Benchmark for NdMn2O5 (Pbam)

Volume
- calculated, r²SCAN+U: 11.64 Å³/atom
- lab: 11.52 Å³/atom (diffraction)
- lab: 11.40 Å³/atom (293 K, diffraction)
- lab: 11.49 Å³/atom (diffraction)

Density
- calculated, r²SCAN+U: 5.96 g/cm³
- lab: 5.98 g/cm³ (X-ray)